Computed values

| crystal | space group | system | theory | remark | result | measured |
|---|---|---|---|---|---|---|
| GeS1.781Se0.219 | I-42d, #122 | random mixed crystal | DFT-HSE06 | - | calculated E_gap with SO coupling 3.23 eV | - |
| Mg0.5Cd0.5CN2 | R-3m, #166 | random mixed crystal | DFT-HSE06 | - | calculated E_gap with SO coupling 4.03 eV | - |
| MgGe0.625Ti0.375O3 | R-3, #148 | random mixed crystal | DFT-HSE06 | - | calculated E_gap with SO coupling 5.34 eV | - |
| Ga1.75Sc0.25O3 | C2/m | random alloy | DFT-HSE06 | - | calculated E_gap with SO coupling 4.36 eV; calculated direct band gap 4.45 eV | - |
| MoS0.5Te1.5 | P63/mmc | random alloy | DFT-HSE06 | - | calculated E_gap with SO coupling 1.24 eV; calculated direct band gap 1.67 eV; calculated E_g bowing factor 0.29 eV | - |
| Sr0.5Ba0.5MoO4 | I41/a, #88 | random mixed crystal | DFT-HSE06 | - | calculated E_gap with SO coupling 5.41 eV; calculated E_g bowing factor 0.03 eV | Ba0.5Sr0.5MoO4 (alloy, I41/a): band gap = 4.71 eV (nanostructure, UV-visible absorption) |
| Ag0.875Cu0.125AlSe2 | I-42d, #122 | random mixed crystal | DFT-HSE06 | - | calculated E_gap with SO coupling 2.21 eV; calculated E_g bowing factor 0.59 eV | - |
| SrHf0.125Zr0.875O3 | I4/mcm | random alloy | DFT-HSE06 | The cell didn't keep the structure that is given, since the atoms of one kind of site moved 0.37 Å together, so its values are those of a distorted form | calculated E_gap with SO coupling 5.23 eV; calculated direct band gap 5.54 eV | - |